{"compound": "Tl₂HgGeS₄", "space_group": "I4̄2m", "method": "r²SCAN+rVV10", "m*_DOS,e [mₑ]": 0.62, "minimum directional electron effective mass [mₑ]": 0.37, "electron effective mass in the heaviest direction [mₑ]": 0.83, "splitting between the lowest and next conduction bands at the conduction band minimum [eV]": 1.31, "m*_DOS,h [mₑ]": 1.03, "m_h* along the lightest direction [mₑ]": 0.58}
{"compound": "CaYS₂", "space_group": "R3̄m", "method": "r²SCAN", "density [g/cm³]": 3.67, "decomposition energy (negative if stable) [meV/atom]": 18, "cohesive energy [eV per atom]": 5.37, "DOS(E_F) [per eV per atom]": 0.33}
{"compound": "Heusler YPd₂In", "method": "GGA-PBEsol", "ω_log [meV]": 7.0, "clean-limit London penetration depth [nm]": 43, "ξ_0 (clean limit) [nm]": 575, "superconducting gap variation over the Fermi surface [%]": 56, "λ⟨ω²⟩ [meV²]": 54}
{"compound": "Li₂CrF₆", "space_group": "P4₂/mnm", "method": "r²SCAN+U", "remark": "the magnetic order is undecided", "maximum local magnetic moment [μB]": 1.64, "saturation magnetic polarisation J_s [T]": 0.25, "FM stabilisation energy against the most favourable competing order [meV per magnetic atom]": 1}
{"compound": "K₆NaAuSe₃", "space_group": "P6₃mc", "method": "r²SCAN+rVV10", "formation energy [eV per atom]": -1.07}
{"compound": "LiCl₂", "space_group": "P4₂/mnm", "method": "r²SCAN+rVV10", "density [g/cm³]": 1.92, "cohesive energy [eV per atom]": 2.56}
{"compound": "ScKrF₃", "space_group": "Pm3̄m", "method": "rev-vdW-DF2", "magnetic moment [Bohr magnetons per atom]": 0.00}
{"compound": "Li₃PdSi₂", "space_group": "I4₁/amd", "method": "r²SCAN", "magnetic moment [Bohr magnetons per atom]": 0.00}
{"compound": "NaAlSe₂", "space_group": "I4̄2d", "method": "a calculation of effective masses (r²SCAN on HSE06's structure, without spin-orbit coupling)", "average effective mass of holes with the r²SCAN functional [mₑ]": 1.12, "m*_DOS,e [mₑ]": 0.25, "minimum directional electron effective mass [mₑ]": 0.25, "electron effective mass in the heaviest direction [mₑ]": 0.26, "splitting between the lowest and next conduction bands at the conduction band minimum [eV]": 0.70, "m*_DOS,h [mₑ]": 1.14}
{"compound": "BaSn3", "space_group": "P63/mmc", "system": "compare: mixture", "method": "RPBE", "GGA-RPBE energy gap [eV]": 0.00, "expt.": "band gap = 0 eV (metallic, no gap)"}
{"compound": "La₂Ti₃O₉", "space_group": "P3̄c1", "method": "r²SCAN", "volume per atom [Å^3/atom]": 12.5}
{"compound": "Rb₅(NO₂)(OH)₄", "space_group": "P1", "method": "HSE06+D3", "calculated E_gap [eV]": 4.22}
{"compound": "Cu₂BeSiO₄", "space_group": "C222", "method": "r²SCAN", "calculated E_gap [eV]": 2.14}
{"compound": "TlCN", "space_group": "R3m", "method": "r²SCAN, of the electrons alone, at long wavelengths", "optical index n": 1.970, "optical birefringence": 0.114, "expt.": "TlCN (Pm-3m): refractive index = 2.02 (at 589 nm)"}
{"compound": "phase III potassium nitrate", "method": "r²SCAN", "density [g/cm³]": 2.22, "decomposition energy (negative if stable) [meV/atom]": -142, "cohesive energy [eV per atom]": 3.89, "expt.": "KNO3 (Pnma): cohesive energy = 1804.1 kJ/mol (298 K); KNO3 (α, orthorhombic, G0_2, Pnma): density = 2.109 g/cm³"}
{"compound": "CaCu₃Zn₂", "space_group": "Cmmm", "method": "r²SCAN", "formation energy [eV per atom]": -0.20}
{"compound": "HfTiNCl₂", "space_group": "P3m1", "method": "r²SCAN+rVV10", "minimum principal-axis plasma energy ħω_p,min [eV]": 0.45, "solar absorption efficiency of a flat surface [%]": 54, "plasmonic quality factor −ε_1/ε_2 at 633 nm": 0.00, "reflectance (633 nm) [%]": 41, "difference in %R between polarizations (λ = 633 nm) [points]": 11}
{"compound": "RuOsGe2Si", "space_group": "Pbcn", "method": "r²SCAN, of the electrons alone, at long wavelengths", "optical index n": 4.506, "optical birefringence": 0.145}
{"compound": "Ir₆GeP₂", "space_group": "I4/mmm", "method": "r²SCAN", "density [g/cm³]": 16.13, "decomposition energy (negative if stable) [meV/atom]": 56, "cohesive energy [eV per atom]": 6.27, "DOS(E_F) [per eV per atom]": 0.46}
{"compound": "Ti₂P", "space_group": "P6̄2m", "method": "r²SCAN", "density [g/cm³]": 4.77, "decomposition energy (negative if stable) [meV/atom]": 13, "cohesive energy [eV per atom]": 5.40, "DOS(E_F) [per eV per atom]": 0.90, "expt.": "Ti2P (phase not stated): density = 4.67 g/cm³ (X-ray)"}
{"compound": "marcasite-type iron diphosphide", "space_group": "Pnnm", "method": "r²SCAN", "ε_∞": 18.36, "lowest optical phonon frequency [cm^-1]": 223, "highest phonon frequency at Γ with the non-analytical term correction [cm^-1]": 498, "average Born effective charge of Fe [e]": -5.75, "largest principal refractive index": 4.46}
{"compound": "Sn₂BrF₃", "space_group": "P2₁3", "method": "an independent-particle absorption spectrum (r²SCAN, shifted to HSE06's gap)", "birefringence at 589 nm": 0.000, "index of refraction at 589 nm": 2.08, "calculated absorption onset offset E_onset − E_g [eV]": 0.03}
{"compound": "Tl₂HgSiTe₄", "space_group": "I4̄2m", "method": "r²SCAN with spin-orbit coupling", "signed inversion gap at the r2SCAN level (positive if normal, negative if inverted) [eV]": 1.14}
{"compound": "LuCuO₂", "space_group": "R3̄m", "method": "r²SCAN", "static k value": 10.5}